Calculated properties

According to DFT (r2SCAN), tetragonal AlBaO4Pr in I4mm (remark: doubtful: the cell isn't fully relaxed) has a magnetic moment of 0.29 μB per atom. At the MACE-MPA-0 (machine-learned potential) level, rhombohedral Rh6Ti7 in R-3m shows a volume of 15.6 Å³ per atom. At the DFT (PBEsol) level, hexagonal C9SeSr9Te2 in P-62m (in the unit cell of Ca9Te2SeC9) shows a hole mass (harmonic mean over directions) of 0.422 m_e. According to hybrid DFT (HSE06), tetragonal BiCsSr in P4/nmm (at p = 3 GPa) has an onset of strong absorption (10 per μm) of 2.417 eV, a reflectance at 589 nm of 26.30 %, a refractive index at 589 nm of 3.105, an extinction coefficient at 589 nm of 0.038, a refractive index at 193 nm of 1.111 and an extinction coefficient at 193 nm of 1.143. At the PET-MAD-S 1.6+D3(BJ) (machine-learned potential) level, InGa4P4Sb in Imm2 shows an elastic Debye temperature of 341.9 K. According to PBEsol+DMFT, tetragonal Al10CuNi8Rh in I4/mmm has a largest lasting moment of a d shell in the paramagnet of 0.051 μB, a largest instantaneous moment of a d shell of 1.076 μB and a mass enhancement of the quasiparticles of 1.136. Experiment gives C22H14N2 (P21/c) a volume of 9.59 Å³/atom (293 K, diffraction). According to PBEsol+D3, C22H14N2 in P21/c has a volume of 8.6 Å³ per atom. In the lab, unstrained Sb2S3 (orthorhombic, Pnma) shows a band gap of 1.7 eV (300 K). According to mBEEF, stibnite antimony trisulfide (+1.5% biaxial (100) strain at constant perpendicular cell length) has a computed band gap of 1.53 eV.